Crystal & Symmetry & Case & Theory & Remark & Cell volume per atom [Å3/atom] & observed \\
\hline
rhombohedral Pt$_{5}$Pu & #160 & - & GGA-PBEsol & - & 17.0 & - \\
tetragonal Rh$_{2}$RuHf$_{3}$ & #123 & - & r²SCAN & - & 17.2 & - \\
tetragonal Ga$_{2}$AsBi & #122 & at 4.5 GPa & AM05 & - & 25.5 & - \\
orthorhombic CdPt$_{5}$ & #65 & - & WC & - & 15.7 & - \\
tetragonal AlTlPo$_{2}$ & #140 & +1.5% biaxial strain in the (001) plane & HSE & - & 34.5 & - \\
orthorhombic Pb$_{2}$NiSr & #63 & at 1.5 GPa & r²SCAN & - & 26.0 & - \\
monoclinic MoWNb & #12 & at 8 GPa & GGA-PBEsol & - & 15.6 & - \\
tetragonal Zn$_{2}$GeTe$_{4}$ & #121 & - & PBE0 & - & 31.2 & - \\
monoclinic Zn$_{2}$Hg$_{3}$S$_{5}$ & #8 & - & AM05 & - & 22.6 & - \\
cubic Mg$_{2}$GeO$_{4}$ & #227 & - & HSE & - & 10.0 & volume 10.01 Å³/atom (diffraction) \\
monoclinic V$_{2}$BaO$_{5}$ & #12 & - & GGA-PBEsol & doubtful & 11.7 & - \\
rhombohedral Al$_{2}$CoFe$_{4}$ & #166 & at 4 GPa & GGA-PBEsol & - & 11.0 & - \\
orthorhombic PbTi$_{5}$ & #65 & - & HSE & - & 18.1 & - \\
orthorhombic OF$_{2}$ & #62 & - & rev-vdW-DF2 & doubtful: the pseudopotential, basis or grid may have caused an error & 13.9 & - \\
Hf4N3 & C2/m & -3% biaxial strain in the (001) plane & r²SCAN & - & 12.7 & - \\
trigonal Ge$_{5}$SnS$_{5}$Se & #156 & at 1.5 GPa & r²SCAN & - & 21.2 & - \\
NiAl3 & Pmmm & -1.6% biaxial strain in the (010) plane & PET-OMAD-S (machine-learned potential) & - & 13.5 & - \\
LaNi2In & P63/mmc & - & GGA-PBEsol & - & 19.3 & - \\
tetragonal Ga$_{3}$MoZr$_{4}$ & #140 & at 16 GPa & HSE & - & 16.9 & - \\
trigonal AlCu$_{9}$NiCo & #156 & - & PET-OMat-S (machine-learned potential) & - & 11.8 & - \\
rhombohedral Ti$_{3}$ZrSe$_{8}$ & #166 & - & r²SCAN+rVV10 & - & 23.7 & - \\
tetragonal NbF$_{4}$ & #139 & +3% biaxial strain in the (001) plane & vdW-DF3-opt1 & - & 13.7 & - \\
orthorhombic GaHg$_{2}$PtGd$_{4}$ & #47 & -0.75% uniaxial strain along [010] & SevenNet-l3i5 (machine-learned potential) & - & 24.9 & - \\
triclinic HgZn$_{4}$SeTe$_{4}$ & #1 & +0.8% biaxial strain in the (001) plane & GGA-PBEsol & - & 28.2 & - \\
TaPtNi2 & P4/mmm & - & GGA-PBEsol & - & 13.2 & - \\
orthorhombic SnCd$_{2}$GeAs$_{4}$ & #40 & - & PET-OMat-S (machine-learned potential) & - & 28.4 & - \\
cubic CoW$_{2}$Ta & #225 & - & PET-OMat-S (machine-learned potential) & not the ground state & 15.4 & - \\
tetragonal Cu$_{3}$Pt & #129 & +2.4% biaxial strain in the (001) plane & GGA-PBEsol & - & 12.4 & - \\
tetragonal TaZr$_{4}$Ge$_{3}$ & #140 & - & HSE & - & 18.8 & - \\
CuAg5As2S8 & C2 & - & r²SCAN & - & 21.7 & - \\
monoclinic Cd$_{4}$GeSiO$_{8}$ & #10 & - & GGA-PBEsol & - & 11.2 & - \\
orthorhombic V$_{2}$O$_{5}$ & #62 & - & r²SCAN & - & 12.7 & V2O5 (Pmmn): volume 12.91 Å³/atom (diffraction) \\